Computed values

L10 FePt (P4/mmm), +1% biaxial strain in the (001) plane by SCAN -> cell volume per atom 13.6 A^3/atom; vs measured: unstrained FePt (P4/mmm): volume = 13.70 Å³/atom (diffraction)
Mg$_2$Zn$_2$SSe$_3$ (No. 156), +1% isotropic strain within the (0001) plane by DFT-PBEsol -> cell volume per atom 23.6 A^3/atom
LiCaIn$_2$ (No. 216) by DFT-PBEsol -> cell volume per atom 23.0 A^3/atom
Cd$_2$HfTiO$_6$ (No. 146) by DFT-PBE -> cell volume per atom 12.9 A^3/atom
Au$_7$Cu$_3$ (No. 5), +1.5% isotropic strain within the (100) plane by DFT-PBE -> cell volume per atom 16.8 A^3/atom
Ga$_4$Se$_3$S (No. 156) by rev-vdW-DF2 -> cell volume per atom 24.1 A^3/atom
AlB$_2$As$_3$ (No. 156), +0.8% isotropic strain within the (0001) plane by DFT (LDA) -> cell volume per atom 16.6 A^3/atom
NbTi$_5$O$_{12}$ (No. 12), -0.8% isotropic strain within the (001) plane by DFT-PBEsol -> cell volume per atom 10.5 A^3/atom
MgHgTe$_{10}$ (No. 12), under an applied pressure of 2 GPa by DFT-PBEsol -> cell volume per atom 29.6 A^3/atom
Sn3As5 (R3m), at 1 GPa by MACE-MPA-0 (machine-learned potential) -> cell volume per atom 23.7 A^3/atom
TaSnSe4 (P-3m1), -3% biaxial strain in the (0001) plane by PBE+D3(BJ) -> cell volume per atom 22.3 A^3/atom
Pb$_3$CdSe$_2$Te$_2$ (No. 160) by DFT-PBEsol -> cell volume per atom 29.2 A^3/atom